DFT results

1. Zr4N2O5 in I4cm: HSE06 cell parameter a 10.17 Å, unit-cell edge length c 10.05 Å, density ρ 6.038 g/cc, average distance from each atom to its closest neighbor 2.151 Å
2. monoclinic TaNa3F8 in C2/c, monoclinic, under 6 GPa: r2SCAN cell parameter a 11.09 Å, lattice constant b 5.148 Å, unit-cell edge length c 10.62 Å, density ρ 5.042 g/cc, average distance from each atom to its closest neighbor 2.041 Å, min. Ta–1NN distance 1.974 Å [measured: TaNa3F8 (C2/c): a = 11.52, b = 5.38, c = 11.21 Å (X-ray diffraction, on the paper's own axes)]
3. WCo2 in C2/m: r2SCAN cell parameter a 8.092 Å, lattice constant b 3.586 Å, unit-cell edge length c 5.144 Å, density ρ 14.06 g/cc, average distance from each atom to its closest neighbor 2.491 Å, lattice angle β of the conventional cell 107.3 degrees
4. orthorhombic Ni3CoRu4 in Imm2, orthorhombic: PBEsol cell parameter a 2.616 Å, lattice constant b 16.21 Å, unit-cell edge length c 4.528 Å, density ρ 11.06 g/cc, average distance from each atom to its closest neighbor 2.516 Å, min. Ru–1NN distance 2.506 Å
5. triclinic Si6CSn4Ge in P1, triclinic, under 4 GPa: r2SCAN cell parameter a 5.545 Å, lattice constant b 6.785 Å, unit-cell edge length c 7.897 Å, density ρ 4.696 g/cc, average distance from each atom to its closest neighbor 2.247 Å, min. Si–1NN distance 1.938 Å
6. trigonal Zr3S2Se2Te2 in P-3m1, trigonal, -1% (0001) biaxial strain: r²SCAN+D3(BJ) cell parameter a 3.770 Å, unit-cell edge length c 18.97 Å, density ρ 5.342 g/cc, average distance from each atom to its closest neighbor 2.673 Å, min. S–1NN distance 2.543 Å, distance from sulfur to the furthest atom in its first coordination sphere 2.543 Å
7. trigonal SnPbMgTe3 in P3m1, trigonal, -1.5% uniaxial strain parallel to [0001]: HSE06 cell parameter a 4.460 Å, unit-cell edge length c 10.73 Å, density ρ 6.585 g/cc, average distance from each atom to its closest neighbor 3.091 Å, min. Pb–1NN distance 3.208 Å, distance from lead to the furthest atom in its first coordination sphere 3.259 Å
8. Cs2N3Br in P4/mbm: r2SCAN cell parameter a 6.353 Å, unit-cell edge length c 8.274 Å, density ρ 3.856 g/cc, average distance from each atom to its closest neighbor 2.304 Å
9. Ir7RhNi2 in P3m1, -3% uniaxial strain along [0001]: r2SCAN cell parameter a 2.736 Å, unit-cell edge length c 20.68 Å, density ρ 19.39 g/cc, average distance from each atom to its closest neighbor 2.585 Å, min. Ni–1NN distance 2.503 Å, distance from nickel to the furthest atom in its first coordination sphere 2.736 Å
10. orthorhombic Ta2Sr2O7 in Cmc2_1, orthorhombic: r2SCAN cell parameter a 3.965 Å, lattice constant b 27.36 Å, unit-cell edge length c 5.711 Å, density ρ 6.960 g/cc, average distance from each atom to its closest neighbor 2.044 Å, min. O–1NN distance 1.864 Å [measured: a = 3.94, b = 27.15, c = 5.692 Å (diffraction, on the paper's own axes)]
11. orthorhombic ordered AlP0.625Sb0.375 in Amm2, orthorhombic: HSE06 cell parameter a 4.052 Å, lattice constant b 8.114 Å, unit-cell edge length c 22.87 Å, density ρ 3.251 g/cc, average distance from each atom to its closest neighbor 2.448 Å
12. monoclinic C6H4BrNO in P2_1/c, monoclinic, under 2 GPa: HSE06+D3 cell parameter a 14.77 Å, lattice constant b 6.026 Å, unit-cell edge length c 6.379 Å, density ρ 2.197 g/cc, average distance from each atom to its closest neighbor 1.211 Å, min. N–1NN distance 1.305 Å [measured: C6H4BrNO (P21/c): a = 15.06 Å (290 K, X-ray diffraction, on the paper's own axes)]
13. hexagonal AlCu3 in P6_3/mmc, hexagonal: r2SCAN cell parameter a 5.159 Å, unit-cell edge length c 4.188 Å, density ρ 7.488 g/cc, average distance from each atom to its closest neighbor 2.566 Å, min. Cu–1NN distance 2.563 Å, distance from copper to the furthest atom in its first coordination sphere 2.596 Å
14. rhombohedral AlGa2B2As5 in R3m, rhombohedral, R3m configuration, 20% heteroatomic pairs: HSE06 cell parameter a 3.753 Å, unit-cell edge length c 46.75 Å, density ρ 4.915 g/cc, average distance from each atom to its closest neighbor 2.237 Å
15. hexagonal Bi2FeNb6 in P-62m, hexagonal, -1.5% (11-20) biaxial strain: r2SCAN cell parameter a 7.477 Å, unit-cell edge length c 3.422 Å, density ρ 10.17 g/cc, average distance from each atom to its closest neighbor 2.689 Å, distance from niobium to the furthest atom in its first coordination sphere 3.621 Å, relative change in the (11-20) interplanar spacing 1.934 %
16. C8H10 in Pbca, -3% biaxial strain in the (100) plane: HSE06+D3 (remark: doubtful: two programs disagree under rVV10) cell parameter a 6.093 Å, unit-cell edge length c 6.757 Å [measured: C8H10 (Pbca): a = 5.953, b = 16.743, c = 7.059 Å (150 K, diffraction, on the paper's own axes)]
17. orthorhombic FeMn5 in Amm2, orthorhombic: r2SCAN cell parameter a 3.946 Å, lattice constant b 2.449 Å, unit-cell edge length c 12.80 Å, density ρ 8.878 g/cc, average distance from each atom to its closest neighbor 2.424 Å
18. Bi2SO5 in Cm, at 5 GPa: HSE06 cell parameter a 5.799 Å, lattice constant b 5.751 Å, unit-cell edge length c 6.849 Å, density ρ 8.239 g/cc, average distance from each atom to its closest neighbor 1.847 Å
19. tetragonal NiCo5Cr2 in I4/mmm, tetragonal: r2SCAN cell parameter a 4.936 Å, unit-cell edge length c 7.475 Å, density ρ 8.341 g/cc, average distance from each atom to its closest neighbor 2.468 Å
20. tetragonal Ga2Ba3O6 in I4/mmm, tetragonal: r2SCAN cell parameter a 3.966 Å, unit-cell edge length c 21.65 Å, density ρ 6.315 g/cc, average distance from each atom to its closest neighbor 2.162 Å, min. Ba–1NN distance 2.724 Å, distance from barium to the furthest atom in its first coordination sphere 2.854 Å
21. Nb3GaN in Cmcm, -0.8% biaxial strain in the (001) plane: r2SCAN cell parameter a 3.274 Å, lattice constant b 10.48 Å, unit-cell edge length c 8.378 Å, density ρ 8.378 g/cc, average distance from each atom to its closest neighbor 2.266 Å, min. Nb–1NN distance 2.149 Å
22. orthorhombic ordered AgGe0.5Si0.5Te2 in Fmm2, orthorhombic, +1% uniaxial strain parallel to [001]: HSE06 cell parameter a 8.236 Å, lattice constant b 9.810 Å, unit-cell edge length c 12.30 Å, density ρ 5.526 g/cc, average distance from each atom to its closest neighbor 2.632 Å, min. Te–1NN distance 2.488 Å
23. B-Ta2O5, -4.5% uniaxial strain parallel to [100]: HSE06 cell parameter a 12.24 Å, lattice constant b 4.946 Å, unit-cell edge length c 5.588 Å, density ρ 8.910 g/cc, average distance from each atom to its closest neighbor 1.876 Å, min. Ta–1NN distance 1.822 Å [measured: Ta2O5 (C2/c): a = 12.785, b = 4.854, c = 5.528 Å (X-ray powder diffraction, on the paper's own axes); unstrained Ta2O5 (phase not stated): density 8.2 g/cm³ (printed as specific gravity)]
24. BaGe4O9 in P321, -0.8% biaxial strain in the (11-20) plane: r2SCAN cell parameter a 11.60 Å, unit-cell edge length c 4.717 Å, density ρ 5.145 g/cc, average distance from each atom to its closest neighbor 1.827 Å, min. Ge–1NN distance 1.737 Å, distance from germanium to the furthest atom in its first coordination sphere 1.901 Å [measured: unstrained BaGe4O9 (P321): a = 11.61, c = 4.74 Å (X-ray powder diffraction); unstrained BaGe4O9 (hexagonal): density 5.09 g/cm³]